Simulation summary

Ca1 Ir1 Mn1 Si2 (I-4m2) was studied in HSE06, where its volume equals 16.8 A^3/atom.

O3 V1 (R-3m) was studied in r²SCAN, where its volume equals 12.4 A^3/atom.

Al2 As5 In3 (R3m) (at 3 gigapascals) was studied in r²SCAN, where its volume equals 25.1 A^3/atom.

B1 Ga1 N1 Sb1 (P3m1) (+3.6% equibiaxial strain in (0001)) was studied in r²SCAN, where its volume equals 16.1 A^3/atom.

Ba2 Ca1 O3 (C2/c) was studied in GGA-PBEsol, where its volume equals 19.8 A^3/atom.

Within HSEsol, Fe2 Mn1 Pt5 (I4/mmm) (remark: not the ground state) is found to have a volume of 14.4 A^3/atom.

Within GGA-PBEsol, C6 Ge1 Si5 (P3m1) is found to have a volume of 10.6 A^3/atom.

Cl2 Nb1 Se2 (C2/m) was studied in rVV10, where its volume equals 23.9 A^3/atom. In experiments on Cl2 Nb1 Se2 (P-1), the volume is 23.68 Å³/atom (diffraction).